DFT results

TaVO5 (space group Pm) by MACE-MPA-0 (machine-learned potential) => average volume per atom 13.2 Å³ per atom [measured: TaVO5 (Pnma): volume 16.19 Å³/atom (diffraction)]
Cd3Se2Te (space group Cmc2_1, #36), -3.6% uniaxial strain along [100], other dimensions held by DFT-PBEsol => minimum optical phonon frequency ω_min at the Γ point (imaginary modes negative) 26.25 cm⁻¹
2H-SiC, at 15 GPa by MEAM (force field) => average volume per atom 9.8 Å³ per atom [measured: SiC (P63mc) at ambient pressure: volume 10.34 Å³/atom (diffraction)]
tetragonal rutile SnO2, -2% biaxial strain in the (110) plane by SevenNet-0 (machine-learned potential) => average volume per atom 12.2 Å³ per atom [measured: unstrained SnO2 (P42/mnm): volume 11.91 Å³/atom (diffraction)]